Computed values

With r2SCAN+rVV10, we obtain for chalcopyrite AGSe a cell volume per atom of 24.5 Å³/atom. When it is measured, the volume is 24.42 Å³/atom (diffraction). Calculations on orthorhombic Nd2Rh3Al9 (space group Cmcm) with GGA-PBEsol yield a K0 of 123 GPa. With r²SCAN, we obtain for rhombohedral MgGa2N2 (space group R-3m) a K0 of 150 GPa. With r2SCANh, we obtain for rosiaite-type strontium metaantimonate (remark: without LO-TO splitting) a highest Γ-point phonon frequency of 682 cm-1. Calculations on tetragonal SrRuO4 (space group I41/a) with r²SCAN yield a cell volume per atom of 14.6 Å³/atom. Calculations on Sc4BiS2 (space group Cmcm) with the Boltzmann equation for a metal (on r2SCAN's electron-phonon coupling, with PBEsol's spin-orbit correction) yield an electron mean free path λ at 300 K (r2SCAN, with any SOC correction) of 4.9 nm, a ρph(300 K) of 77.89 micro-ohm cm, a line resistivity at 8 nm linewidth and 300 K (square cross-section, r2SCAN with any spin-orbit coupling correction) of 77.5 micro-ohm cm, an electron Drude lifetime τD at T = 300 K from r2SCAN, with spin–orbit correction if any of 14.7 fs, a resistivity along the most resistive direction divided by that along the least resistive (r²SCAN, any spin-orbit correction included) of 1.86 and a ρph(300 K) along the best-conducting direction (r2SCAN, SOC-corrected where applicable) of 58.97 micro-ohm cm. Calculations on TiVB2 (space group Amm2) with r2SCAN, harmonic yield a maximum phonon frequency (r2SCAN) of 793 cm-1, a softest cell-doubling zone-boundary phonon in r2SCAN (imaginary frequencies given as negative) of 196 cm-1, an ω_upper/ω_lower of the lowest phonon gap (r2SCAN, 1 if none) of 1.35 and a volumetric lattice heat capacity CV/V at 298 K from r2SCAN harmonic phonons of 2.882 MJ/(m³·K). Calculations on orthorhombic SrPtZn (space group Pnma) with r²SCAN yield a r.m.s. velocity on the Fermi surface of 6.86 10⁵ m/s, an a-axis plasma frequency of 3.77 eV, a b-axis plasma frequency of 4.58 eV and a Drude plasma frequency for E ∥ c of 3.99 eV. Calculations on monoclinic Rb2NdP5O15 (space group Cc) with r²SCAN yield a heat of formation of -2.61 eV per atom. Calculations on the cubic trinickel silicide(210) surface (space group Pm-3n) (spin polarization neglected) with r²SCAN yield a vacuum work function of 4.86 eV. With r2SCAN+rVV10, we obtain for RbLiZnO2 (space group I-4m2) a max. principal κL (300 K, BTE, r2SCAN) of 5.72 W/(m·K) and a lattice thermal conductivity relative to bulk for a grain size of 50 nm at 300 K (dispersion-corrected r2SCAN) of 77.6 %. With r²SCAN, we obtain for B13C2 (space group R-3m) a minimum over directions of the r2SCAN phonon-limited resistivity ρ at 300 K of 29.70 micro-ohm cm. With GGA-PBEsol, we obtain for tetragonal La5GaTe4 (space group I4/m) a net spin moment of 0.00 μ_B/atom. Calculations on hexagonal RaPb3O4 (space group P-62c) with HSE yield a calculated direct band gap of 2.94 eV, a calculated E_gap with SO coupling of 2.86 eV, a mass per unit volume of 8.57 g/cm^3 and a formation energy ΔEcp relative to the most competing phases of -18 meV/atom. With linear response in r2SCAN, we obtain for orthorhombic Sr2CuGeSi2 (space group Pmm2) (spin-orbit: if heavy) a λep of 0.36. Calculations on tetragonal Ga4SiSb2Te (space group I-42m) with r2SCAN+rVV10 yield a max. principal κL (300 K, BTE, r2SCAN) of 13.62 W/(m·K). With r2SCAN+D4, we obtain for tetradymite-type Bi2Te2Se a net spin moment of 0.00 μ_B/atom. Calculations on rhombohedral CuAlP2Se6 (space group R3) with r2SCAN+rVV10 yield a BTE-calculated LTC along the a axis at 300 K using r2SCAN of 2.74 W/(m·K), a lattice thermal conductivity along the b axis at 300 K (BTE, r2SCAN) of 2.74 W/(m·K), a lattice thermal conductivity κL in the c direction at 300 K from the phonon BTE with the r2SCAN functional of 0.69 W/(m·K), a thermal-conductivity-weighted median phonon mean free path at 300 K from r2SCAN BTE calculations of 41.0 nm, a mean κ_lat at 300 K with no phonon–isotope scattering (r2SCAN phonon BTE) of 2.08 W/(m·K) and a r2SCAN BTE 4ph share of heat-carrying phonon scattering at T = 300 K of 14.8 %. With r²SCAN, we obtain for BaPtBi (space group P-6m2) a heat of formation of -0.89 eV per atom. Calculations on the monoclinic CaLaMgTaO6(110) surface (space group P21) with r²SCAN yield a surface energy γ of 1.47 J m-2. With r²SCAN, we obtain for CaHf(BO3)2 (space group R-3) a heat of formation of -3.20 eV per atom. With PET-MAD, by classical dynamics, we obtain for tetragonal Zn3BeTe4 (space group I-42m) (temperature: 1200) an average linear CTE (300–1200 K, MD with a universal MLIP) of 12.3 10⁻⁶/K. With r²SCAN, we obtain for hexagonal GaTi3N2 (space group P63/mmc) a line resistivity at 8 nm linewidth and 300 K (square cross-section, r2SCAN with any spin-orbit coupling correction) of 92.0 micro-ohm cm, an electron Drude lifetime τD at T = 300 K from r2SCAN, with spin–orbit correction if any of 8.4 fs, a ρph(77 K) from Ziman's formula (r2SCAN, with any SOC correction) of 5.25 micro-ohm cm, a Drude plasma frequency from r2SCAN, SOC-corrected where applicable of 2.77 eV, a phonon-limited (1/ρ)(dρ/dT) at T = 300 K of 0.463 % per K and a resistivity along the most resistive direction divided by that along the least resistive (r²SCAN, any spin-orbit correction included) of 1.10. Calculations on rhombohedral Ag2ZrTeO6 (space group R-3) with a learned potential, at 300 K with vibrations, on a structure that the potential relaxed and DFT didn't yield a volume at 300 K from a machine-learned potential including vibrational effects of 12.17 Å³/atom. With r²SCAN, we obtain for tetragonal BaAu2O4 (space group I41/a) a shear modulus μ of 34 GPa and a Young's modulus of elasticity of 92 GPa. With r2SCAN+rVV10, we obtain for hexagonal Sc3Co2In4 (space group P-6) a calculated E_gap of 0.00 eV. With r2SCAN, with HSE06's ε∞, we obtain for SrRu2O6 (space group P-31m) an ω_max(Γ) with LO–TO splitting of 709 cm-1 and a static birefringence of 1.70. With linear response in r2SCAN, we obtain for Sc3MgRh2 (space group P4/mmm) a λep of 0.18. With r²SCAN, we obtain for monoclinic MnCo2Ni8 (space group C2/m) a heat of formation of -0.06 eV per atom. With HSE06, on the structure from r2SCAN+U, we obtain for tetragonal strontium copper tellurate (space group I4/m) a clamped-ion dielectric permittivity ε(∞) of 3.92. Calculations on monoclinic Ni2(TeO3)Cl2 (space group P21/m) with r2SCAN+U yield a shear modulus μ of 26 GPa and a Young's modulus of elasticity of 67 GPa. Calculations on orthorhombic TiTa3 (space group Immm) with r²SCAN (remark: the magnetic order is undecided) yield a maximum atomic magnetic moment μ_max of 0.47 μ_B, a magnetisation μ0M of 0.00 T, an abs((N_↑ − N_↓)/(N_↑ + N_↓)) at EF of 0.00 % and an energy gain of the FM state over the most stable alternative spin configuration of -4 meV per magnetic atom.